Simulation summary

HLE16 predicts that SrCaZnS₃ (Cmcm, No. 63) has a calculated band gap of 3.54 eV.
HSE06 gives HfSnO₄ (P4̄m2, No. 115) (at 3 GPa) a calculated band gap of 3.37 eV.
DD-r2SCANH gives CsIBr₆ (P1̄, No. 2) (started as P1) a calculated band gap of 3.41 eV.
HSE06 predicts that In₇PAs₄Sb₂ (R3m, No. 160) (+1.5% biaxial strain in the (10-10) plane) has a calculated band gap of 0.00 eV.
SCAN+rVV10 predicts that SrMoW5S8 (P1) (at 5 GPa) has a calculated band gap of 0.00 eV.
HSE03 predicts that Rh₈AgAu (P2/m, No. 10) has a calculated band gap of 0.00 eV.
Measurements on CuCNS (β, R3m) find an optical gap of 3.6 eV (p-type, absorption edge at 345 nm, diffuse reflectance). HSE06 predicts that β-CuCNS (R3m, No. 160) (+1.6% uniaxial strain along [11-20]) has a calculated band gap of 3.52 eV.
HSE06 predicts that ordered Mg₀.₆Cd₀.₂Zn₀.₂Se₀.₂Te₀.₈ (Cm, No. 8) has a calculated band gap of 2.20 eV.
HISS gives ordered Cd₀.₆₂₅Hg₀.₃₇₅Se₀.₇₅Te₀.₂₅ (R3m, No. 160) a calculated band gap of 0.54 eV.
HSE06 gives Hf₃O (P3̄1c, No. 163) a calculated band gap of 0.00 eV.
HSE06 gives alpha-yttrium disilicate (+1% uniaxial strain along [001], other dimensions held) a calculated band gap of 6.51 eV.
As measured, unstrained ScCuO2 (3-layer polytype, R-3m) has an optical gap of 3.88 eV (powder, UV-vis absorption spectra). HSE06 gives rhombohedral ScCuO₂ (+4.5% biaxial strain in the (11-20) plane, other dimensions held) a calculated band gap of 3.53 eV.
WC gives Sr₂Au₃AlGe₄ (P4̄m2, No. 115) (+1.6% uniaxial strain along [001]) a calculated band gap of 0.00 eV.
HSE06 predicts that SrSc₂S₄ (I422, No. 97) (on the lattice of SrAl2S4) has a calculated band gap of 2.53 eV.
HSE06 predicts that UPt4B (P6/mmm) (+1% biaxial strain in the (11-20) plane) has a calculated band gap of 0.00 eV.
LDA gives C20H16Br2 (P-1) (-1.6% biaxial strain in the (001) plane) a calculated band gap of 3.21 eV.
HSE03 gives YTiPt₆ (P4/mmm, No. 123) a calculated band gap of 0.00 eV.
WC+SOC gives In₃Ga₂AlP₆ (Pm, No. 6) a calculated band gap of 1.03 eV.
PBEsol predicts that Ti₂MnFe (P4/mmm, No. 123) (P4/mmm order with 33% unlike pairs) has a calculated band gap of 0.00 eV.
HSE03+SOC gives Sc₆AlGaO (I4̄m2, No. 119) a calculated band gap of 0.00 eV.
HSE12 gives ordered Hg₀.₂Mg₀.₈S (I4̄, No. 82) (+4.5% uniaxial strain along [110]) a calculated band gap of 3.64 eV.
HSE06 predicts that ordered Ge₀.₅Sn₀.₅Hf₂C₂ (I4̄, No. 82) has a calculated band gap of 1.07 eV.
GFN1-xTB (tight binding) gives TiMo₂TaS₈ (P6̄m2, No. 187) (remark: doubtful: it relaxed to a cell whose proportions differ from the given one's by over 8%) a calculated band gap of 0.00 eV.
DD-r2SCANH gives SiCl₃ (R3̄, No. 148) (+2.25% shear strain between [1-100] and [11-20]) (remark: doubtful: the k-points may have missed a band edge, or a crossing of bands) a calculated band gap of 8.52 eV.